LiYB4H16 in P-42m, No. 111; HSE06+D3(BJ); calculated widest gap in the density of states around EF 6.930 eV; calculated energy gap between occupied and unoccupied states 6.930 eV
fergusonite YNbO4 in C2/c, No. 15; hybrid DFT (HSE06); calculated widest gap in the density of states around EF 5.280 eV; calculated energy gap between occupied and unoccupied states 5.280 eV; vs measured: band gap 4.55 eV (monoclinic fergusonite, powder, UV-vis diffuse reflectance)
Cd3HgSe2Te2 in Amm2, No. 38, neutral O interstitial, 32-atom supercell; PBE0+SOC; calculated widest gap in the density of states around EF 1.458 eV; calculated energy gap between occupied and unoccupied states 1.458 eV
V2CdBr6, 2D sheet; DFT-PBEsol; calculated widest gap in the density of states around EF 0.965 eV; calculated energy gap between occupied and unoccupied states 0.965 eV